{"compound": "TeO2", "space_group": "Ima2", "system": "+4.5% shear strain between [001] and [100]", "method": "r2SCAN", "remark": "doubtful", "hole eff. mass (directional harmonic avg.) [mₑ]": 2.245}
{"compound": "Cr2OSeBr2", "space_group": "Pmmn", "system": "at 1 GPa", "method": "vdW-DF-cx", "magnetic moment [μ_B/atom]": 1.00}
{"compound": "AgCd2AlS4", "space_group": "I-42m", "method": "r2SCAN", "second-order elastic constant C13 [GPa]": 57.50, "second-order elastic constant C33 [GPa]": 75.78, "second-order elastic constant C44 [GPa]": 26.49, "polycrystalline Poisson's ratio ν (Hill average)": 0.367, "longitudinal wave velocity of the polycrystalline aggregate [km/s]": 4.549, "transverse elastic wave velocity in the polycrystal [km/s]": 2.084}
{"compound": "SO2", "space_group": "Aea2", "system": "+2% uniaxial strain along [010]", "expt.": "unstrained SO2 (Aea2): volume = 18.45 Å³/atom (143 K, diffraction)", "method": "rev-vdW-DF2", "average volume per atom [Å^3/atom]": 17.4}
{"compound": "Cd2Zn3Se3Te2", "space_group": "Cm", "system": "on the lattice of Mg2Zn3Se3Te2", "method": "HSE06", "calculated electronic band gap [eV]": 1.69}
{"compound": "Ni2Rh5", "space_group": "I4/mmm", "system": "at 2 GPa", "method": "PBEsol", "change in cell volume [%]": -0.742}
{"compound": "Ru4CuAgPtNi", "space_group": "Pmm2", "method": "SOGGA", "DOS near EF (about ±0.2 eV) [states/eV per atom]": 1.523}
{"compound": "C3H20N4S10", "space_group": "Fmm2", "method": "r2SCAN+D3(BJ)", "average electron effective mass [mₑ]": 1.01}
{"compound": "PbCs2F2I4", "space_group": "I4/mmm", "method": "SevenNet-l3i5 (machine-learned potential)", "remark": "doubtful: it relaxed to a cell whose proportions differ from the given one's by over 8%", "average volume per atom [Å^3/atom]": 44.0}
{"compound": "Zr3KO6", "space_group": "Cm", "method": "SevenNet-l3i5 (machine-learned potential)", "VRH shear modulus G [GPa]": 44.39, "VRH Young's modulus [GPa]": 120.4, "polycrystalline Poisson's ratio ν (Hill average)": 0.356, "longitudinal wave velocity of the polycrystalline aggregate [km/s]": 6.379, "transverse elastic wave velocity in the polycrystal [km/s]": 3.020, "Debye temperature from elastic wave velocities [K]": 420.3}
{"compound": "Rb2In2PbSn", "space_group": "P4mm", "method": "r2SCAN", "index of refraction at 193 nm": 0.425, "Im(ñ) at 193 nm": 1.425}
{"compound": "PtZr2S6", "space_group": "P-31m", "system": "+2% biaxial strain in the (0001) plane", "method": "HSE06+D3", "calculated direct band gap [eV]": 2.243, "median of the energy distribution of optical transitions [eV]": 4.976, "ΔE vs. the undeformed cell [meV atom⁻¹]": 6.534, "avg. in-plane stress (+ = tension) [GPa]": 2.381}
{"compound": "PtCoFe", "space_group": "P63/mmc", "system": "at 1.5 GPa", "method": "LDA", "average volume per atom [Å^3/atom]": 12.0}
{"compound": "SnY4Mg3", "space_group": "R-3m", "method": "MACE-MPA-0 (machine-learned potential)", "formation energy [eV atom⁻¹]": -0.29}
{"compound": "Nb2SB", "space_group": "P63/mmc", "method": "PBEsol", "average volume per atom [Å^3/atom]": 13.8}
{"compound": "GaVO3", "space_group": "P63/mmc", "method": "PBEsol+SOC", "magnetic moment [μ_B/atom]": 0.40}